Compound; Space group; Theory; Remark; Result; expt.
NaBH₄; P-43m, cubic; PBE; -; "density 1.01 g/cm³; energy above competing phases 87 meV/atom; cohesive energy 2.97 eV/atom"; NaBH4 (phase not stated): density = 1.07 g/cm³ (298 K, cubic crystals)
ordered ZnTe₀.₂₅S₀.₇₅; I-42m, tetragonal; HSEsol; -; calculated band gap 2.6 eV; -
Cd₂AsCl₂; P2₁/c, monoclinic; HSE06; -; calculated least direct gap 2.08 eV; -
K₂TcCl₆ (potassium technetium chloride); Fm-3m, cubic; HSE06+D3; -; volume 25 Å³ per atom; -
CuMg₂GaS₄ (copper magnesium gallium sulfide); I-4, tetragonal; r²SCAN+rVV10; -; "calculated gap's slope with the logarithm of the volume -5.78 eV; gap's slope with pressure 79.0 meV per GPa; calculated least direct gap's slope with the logarithm of the volume -5.78 eV"; -
Rb3AlF6; C2/m; r2SCAN; -; "density 3.81 g/cm³; cohesive energy 4.52 eV/atom"; -
Li₂BaSnS₄ (lithium barium tin sulfide); I-42m, tetragonal; PBE; -; volume 24 Å³ per atom; -
Rb₃CoF₆ (rubidium cobalt fluoride); C2/m, monoclinic; r²SCAN+U; the magnetic order is undecided; "magnetisation 0.26 T; lead of parallel spins over the best other order 0.0 meV per magnetic atom"; -
half-Heusler GdPtBi; -; r2SCAN; -; "largest atomic moment 7.06 μB; magnetisation 0.00 T; size of the spin polarisation at Fermi level 0.0 %; lead of parallel spins over the best other order -7.6 meV per magnetic atom"; ordered moment = 7.6 μB (half-Heusler (MgAgAs type), for Gd, 0 K, neutron powder diffraction), saturation moment per atom = 2.167 μB (single crystal, in a saturating field, 1.4 K, high-field magnetisation)
LiCl·6H₂O; P-1, triclinic; r²SCAN+D3; -; net moment 0.0 μB per atom; -
Li₈Bi₂O₇ (lithium bismuth oxide); Cm, monoclinic; r2SCAN; -; volume 12 Å³ per atom; -
ZnSiO₃ ilmenite; -; PBE; -; net moment 0.0 μB per atom; -
NiPdSi (nickel palladium silicide); P-62m, hexagonal; r2SCAN; -; "shear modulus 70 GPa; Young's modulus 188 GPa"; -
MnPt₅P (manganese platinum phosphide); P4/mmm, tetragonal; r2SCAN; -; calculated band gap 0.0 eV; -
CsNbO3; Pbcm; a learned potential, which relaxed it where DFT didn't; -; "volume, as a learned potential alone relaxes it 19.04 Å³ per atom; formation energy, as a learned potential alone relaxes it -2.624 eV per atom; energy above rivals, as a learned potential alone relaxes it 105 meV per atom"; -
BaAg2As2; I4/mmm; HSEsol; -; energy of formation -0.6 eV per atom; -
CeCoSi₃ (cerium cobalt silicide); I4mm, tetragonal; r2SCAN; -; "largest atomic moment 0.65 μB; magnetisation 0.00 T; size of the spin polarisation at Fermi level 0.0 %; lead of parallel spins over the best other order -9 meV per magnetic atom"; -
Cs₂PoF₆; Cmcm, orthorhombic; HSE06; -; energy of formation -2.6 eV per atom; -
VMn₃B₄ (vanadium manganese boride); Pm, monoclinic; r2SCAN; -; "largest atomic moment 2.30 μB; magnetisation 1.10 T; size of the spin polarisation at Fermi level 43 %; lead of parallel spins over the best other order 34 meV per magnetic atom"; -
Sc₃Hf intermetallic; Pm-3m, cubic; PBE; -; net moment 0.0 μB per atom; -
LaSeCl; P-62m; PBE; -; calculated least direct gap 1.49 eV; -
PdSiBr₇; P-1, triclinic; r²SCAN+rVV10; -; net moment 0.0 μB per atom; -
TiOBr; Pmmn, orthorhombic; r²SCAN+U+rVV10; -; "largest atomic moment 0.68 μB; magnetisation 0.00 T; lead of parallel spins over the best other order -5 meV per magnetic atom"; -
Ra₂GdBiO₆ (radium gadolinium bismuth oxide); Fm-3m, cubic; r2SCAN; -; "energy to give off O2 4.51 eV per molecule; mass that the first step gives off as O2 1.7 %"; -